Calculated properties

According to r2SCAN+rVV10, Hf2TiSiO8 [I-4] has a volume per atom of 10.1 Å³/atom. According to rev-vdW-DF2, AlNBr4 [C2/m] has a volume per atom of 28.3 Å³/atom. According to r2SCAN+rVV10, ScZnSi [P$\bar{6}$m2] has a volume per atom of 17.1 Å³/atom. According to r2SCAN+rVV10, BaCdGa [P-6m2] has a volume per atom of 30.1 Å³/atom. According to vdW-DF-cx, SnF [P6/mmm] has a volume per atom of 23.5 Å³/atom. At the r2SCAN+rVV10 level, LiTa$_{2}$S$_{4}$ [P$\bar{3}$m1] shows a volume per atom of 17.2 Å³/atom. At the r2SCAN meta-GGA level, Al$_{3}$BS$_{6}$ [Cm] shows a volume per atom of 18.2 Å³/atom. At the HSE06 hybrid DFT level, Zn$_{2}$BeTe$_{3}$ [Cc] shows a volume per atom of 26.6 Å³/atom. According to r2SCAN meta-GGA, MgBe$_{2}$V$_{2}$O$_{8}$ [P$\bar{3}$] has a volume per atom of 11.1 Å³/atom. According to DFT (PBEsol), YRh$_{6}$Si$_{3}$B [P$\bar{6}$m2] has a volume per atom of 13.6 Å³/atom. According to r2SCAN+rVV10, SnBrF [P2$_{1}$2$_{1}$2$_{1}$] has a volume per atom of 25.9 Å³/atom. At the r2SCANh level, BaSb2Te2S2 [Pnma] shows a volume per atom of 31.3 Å³/atom. When BaTeO3 (P21/m) is measured, the volume is 18.76 Å³/atom (diffraction). At the r2SCAN meta-GGA level, barium tellurite [Ama2] shows a volume per atom of 18.9 Å³/atom. At the DFT (PBEsol) level, MgZnGa [P63mc] shows a volume per atom of 17.3 Å³/atom. According to r2SCAN meta-GGA, CsLa$_{3}$O$_{5}$ [R3m] has a volume per atom of 20.4 Å³/atom. According to r2SCAN+rVV10, K$_{3}$Mg$_{2}$Cl$_{7}$ [I4/mmm] has a volume per atom of 25.5 Å³/atom. According to r2SCAN meta-GGA, SrAu$_{2}$Ga$_{5}$ [P4mm] has a volume per atom of 20.2 Å³/atom. At the r2SCAN meta-GGA level, CaYMg$_{2}$ [Fm$\bar{3}$m] shows a volume per atom of 29.3 Å³/atom. According to r2SCAN meta-GGA, Ca$_{2}$ScAsS$_{2}$ [I4/mmm] has a volume per atom of 22.1 Å³/atom. At the r2SCAN meta-GGA level, CaGaSn [P6$_{3}$/mmc] shows a volume per atom of 25.6 Å³/atom. At the r2SCAN meta-GGA level, KBeSb [P$\bar{6}$m2] shows a volume per atom of 27.8 Å³/atom. In the lab, TaTe4 (P4cc) shows a volume of 28.89 Å³/atom (diffraction). According to r2SCAN meta-GGA, tantalum tetratelluride [P4/mcc] has a volume per atom of 30.3 Å³/atom. Experiment gives K2Sn2O3 (R-3m) a volume of 21.28 Å³/atom (diffraction). At the r2SCAN meta-GGA level, rhombohedral K2Sn2O3 [R-3m] shows a volume per atom of 21.3 Å³/atom. Measurements on LiBF4 (P3121) find a volume of 12.67 Å³/atom (200 K, diffraction). At the r2SCAN meta-GGA level, lithium tetrafluoroborate [P2$_{1}$/m] shows a volume per atom of 11.0 Å³/atom.